crystal; symmetry; system; theory; calculated energy gap [eV]; expt.
Sr2Mg2Ag4Al3In; Cm; -; DFT-HSE06; 0.00; -
Al2InP3; P6322; -2.4% biaxial strain in the (10-10) plane; DFT (LDA); 0.00; -
hexagonal TiRuGe; #187; -; HISS+SOC; 0.00; -
tetragonal Zn3WN4; #121; -3% isotropic strain within the (100) plane; HSEsol; 3.07; unstrained Zn3WN4 (Pmn21): band gap = 4.0 eV (powder, diffuse reflectance)
Li4AgCl5; R3m; -2% uniaxial strain along [1-100]; DFT-PBEsol; 2.66; -
orthorhombic YMgAl; #74; -; OFR2; 0.00; -
GeBi2Te4; R-3m; -3.6% uniaxial strain along [1-100], other dimensions held; DFT-HSE06; 0.74; unstrained GeBi2Te4 (R-3m): band gap = 0.23 eV
rhombohedral Sn3C3Pb2; #160; -; DFT-HSE06; 0.00; -